First-principles data

We ran MACE-MPA-0 (machine-learned potential) on omega-Nb [P6/mmm] and found that its volume is 18.6 Å³ per atom. As measured, Nb (Im-3m) has a volume of 18.56 Å³/atom (diffraction).
When rhombohedral AgInSe2 (silver indium selenide) [No. 166] (under uniaxial strain of -0.75% in the [1-100] direction) is calculated with HSE, the volume is 22.6 Å³ per atom. As measured, unstrained AgInSe2 (I-42d) has a volume of 27.27 Å³/atom (diffraction).
When chalcopyrite magnesium silicon nitride ((001) in-plane biaxial strain of +3%) is calculated with DFT-LDA, the volume is 10.5 Å³ per atom.
We ran PET-OMAD-S (machine-learned potential) on orthorhombic PtPd3 [No. 25] and found that its volume is 14.7 Å³ per atom.
We ran r²SCAN on GeTiO4 [Pmc21] (remark: doubtful: two programs disagree under PBEsol) and found that its volume is 12.8 Å³ per atom.
We ran HISS+SOC on tetragonal MgHg2ZnTe4 [No. 115] and found that its volume is 32.6 Å³ per atom.
We ran r²SCAN on FrRb2Ag3P2 [R-3m] and found that its volume is 29.8 Å³ per atom.
We ran MS-B86bl on cubic Li3SO4F [No. 215] and found that its volume is 10.6 Å³ per atom.
When tetragonal LaNiPdAs2 [No. 119] is calculated with r²SCAN, the volume is 18.5 Å³ per atom.
When Nb10AgAu [C2/m] is calculated with HSE, the volume is 17.7 Å³ per atom.
When monoclinic ZrS2 (zirconium disulfide) [No. 11] is calculated with AM05, the volume is 19.8 Å³ per atom.
We ran PET-OMAD-S (machine-learned potential) on tetragonal SrScSn [No. 129] and found that its volume is 30.0 Å³ per atom.